## WP2 [P63/mmc]
MACE-MPA-0 (machine-learned potential) results
cell volume per atom: 16.3 Å^3/atom
experiment: WP2 (Cmc21): volume = 14.64 Å³/atom (diffraction)

## cubic silver cadmium nickel selenide (Ag$_{3}$CdNiSe$_{4}$) [P$\bar{4}$3m]
DFT (PBE) results
cell volume per atom: 25.4 Å^3/atom

## gamma-ferrous orthosilicate [Fd$\bar{3}$m], -3% biaxial strain in the (001) plane
DFT (PBE) results
cell volume per atom: 9.7 Å^3/atom
experiment: unstrained Fe2SiO4 (Fd-3m): volume = 9.98 Å³/atom (293 K, diffraction)

## monoclinic S2 Se2 Sn1 Zr1 [Pm]
DFT-LDA results
cell volume per atom: 23.3 Å^3/atom